ordered Sn₀.₁₂₅Ge₀.₈₇₅ (Pmm2), neutral antisite germanium on the tin sublattice (Ge_Sn), supercell of 32 atoms, under tin-rich conditions
functional: PBE
defect formation energy: -0.14 eV

LiYS₂ (R3̄m)
functional: PBE
lattice constant a: 3.909 Å
lattice constant c: 18.52 Å
experiment: a = 3.898, c = 18.56 Å

ReRuB₄ (P6̄m2), neutral boron vacancy defect (v_B) (site 1 of 2), relative to the pure elements, supercell of 24 atoms
functional: PBEsol
defect formation energy: 2.46 eV

(112̄0)-oriented ordered Ge₀.₇₅Si₀.₂₅ surface (P3m1), 9.9 Å slab, dangling bonds saturated with H
functional: PBE
electron affinity: 3.38 eV

W₁₂TaMo (P1̄)
functional: SCAN
calculated band gap: 0.00 eV

BaCa₂PbO (P4/mmm)
functional: revPBE+D3(BJ)
remark: doubtful: the cell and its end members may not have kept one structure
energy of mixing from Ba3PbO and Ca3PbO in the Pm-3m structure: 109.2 meV/atom

CsBSe₃ (P2₁/c)
functional: HSE06@PBE
calculated smallest direct gap: 2.651 eV

C54 TiSi₂ (Fddd), substitutional gallium on the silicon site (Ga_Si), 25% Ga substitution
functional: PBEsol
lattice constant a: 4.826 Å
lattice constant b: 8.272 Å
lattice constant c: 8.621 Å
mean distance from the doped site to its 10 nearest neighbours: 2.689 Å
change in volume per atom: 3.983 %

MgZnO2 (R-3m), neutral Zn vacancy, 32-atom cell
functional: r2SCAN
mean outward shift of the defect site's first shell of neighbours: 0.109 Å
largest shift of a host atom: 0.137 Å

(112̄0)-oriented Pb₃CdTe₄ surface (R3̄m), 4.5 Å thick film
functional: PBEsol
mean distance to the nearest neighbour: 2.939 Å
distance between the film's outermost nuclei: 2.608 Å
shortest distance between two atoms: 2.860 Å

ZrSnSSe₃ (P3m1)
functional: r²SCAN+D3(BJ)
lattice constant a: 3.775 Å
lattice constant c: 12.26 Å

BiSbTe₃, substitutional lead on the antimony site (Pb_Sb) in a sheet, biaxial strain ε∥ = +3%, Pb doping level 25%
functional: PBEsol
remark: doubtful: the moment doesn't fit the electron count, so bands are partly filled on this k-mesh
net spin moment of the cell: 0.778 μB
largest spin moment on one atom: 0.065 μB

Al₆PAs₅ (Pm), neutral antisite arsenic on the aluminum sublattice (As_Al) (site 5 of 6), 24 atoms per supercell
functional: PBEsol
calculated gap between filled and empty levels: 0.000 eV

alpha-KHF₂ (I4/mcm)
functional: PET-MAD-S 1.6+D3(BJ) (machine-learned potential)
volume: 13.0 Å³/atom
experiment: volume = 13.68 Å³/atom (diffraction)

Th4AsP3 (Im-3m), Ge substituting for As, 1 in 4
functional: r2SCAN
density of states within about 0.4 eV of the Fermi level: 0.657 states/eV per atom

ordered Mg₀.₇₅Zn₀.₂₅O (Pmm2)
functional: HSE06
calculated widest gap near the Fermi level: 3.558 eV
calculated gap between filled and empty levels: 3.558 eV